DFT results

trigonal VCrRbCl₆ [P3̄1c], (0001)-plane biaxial strain: +1.5% by HSE06 -> atomic volume 29.0 Å3/atom
orthorhombic TiNi₄Si₃ [Cmm2] by HSE06 -> atomic volume 11.7 Å3/atom
tetragonal MnNi₃Y₂Ge₄ [P4̄m2], (001)-plane biaxial strain: -2.4% by PBEsol -> atomic volume 15.4 Å3/atom
monoclinic Ni₂PtPdHf₄Si₄ [Pm] by HSE06 -> atomic volume 17.2 Å3/atom
trigonal GaSc₂F₉ [P3̄m1] by HSE06 -> atomic volume 15.5 Å3/atom
orthorhombic Ga₂MgSiAs₄ [Ama2] by PET-OMAD-S (machine-learned potential) -> atomic volume 23.2 Å3/atom
rhombohedral Ti₃Te₄ [R3̄], (0001)-plane biaxial strain: +2% by PBEsol -> atomic volume 27.3 Å3/atom
tetragonal TaHfGe [P4/nmm] by r2SCAN -> atomic volume 18.2 Å3/atom
2H-NiBaO₃, (0001)-plane biaxial strain: +1% by MACE-MPA-0 (machine-learned potential) -> atomic volume 13.9 Å3/atom [expt.: unstrained NiBaO3 (P63/mmc): volume = 13.20 Å³/atom (diffraction)]
GaCr₂C MAX phase, (0001)-plane biaxial strain: -2% by PET-MAD-S 1.6 (machine-learned potential) -> atomic volume 10.6 Å3/atom
trigonal Ga₂In₂MgSr [P3̄m1] by PBEsol -> atomic volume 23.6 Å3/atom
tetragonal Ga₂ZnCo₉ [P4/mmm] by PBEsol -> atomic volume 11.0 Å3/atom